Simulation summary

Cu2MgS4Si (Pmn21, no. 31) by HSE => calculated bandgap 3.09 eV; vs experimental value: optical gap = 3.2 eV (at an unstated temperature, by diffuse reflectance)
Hf4Se (I-42d, no. 122) by r²SCAN => net magnetic moment μ 0.00 μ_B/atom
MgO4SnZn (P4122, no. 91), (211) surface by r²SCAN (remark: may be polar) => E_surf 1.68 J/m^2
GaOV3 (Cmcm, no. 63), (110) surface by r²SCAN => E_surf 1.84 J/m^2
BaMg2O8V2 (I41/acd, no. 142) by r2SCAN+U => ρ_calc 4.24 g/cc, decomposition energy ΔE_d (compound minus competing phases) -22 meV per atom
O6Sc3Y (Ia-3, no. 206) by r²SCAN => elongation ratio of the Wulff shape 1, equilibrium crystal shape (ECS) flatness 1, Wulff area ratio A_{hkl}/A_total for the dominant form 100 %, Wulff-shape surface energy Σγ_hkl A_hkl/ΣA_hkl 1.07 J/m^2, formation energy ΔE_f for a 5 nm crystallite -3.710 eV per atom, equilibrium crystal shape (ECS) sphericity Ψ 0.846
GeScTe3 (P21/m, no. 11) by r2SCANh => ρ_calc 5.40 g/cc, decomposition energy ΔE_d (compound minus competing phases) 90 meV per atom
lithium tetracyanoborate (P-43m, no. 215), (110) surface by r²SCAN => ionization potential (IP) 9.59 eV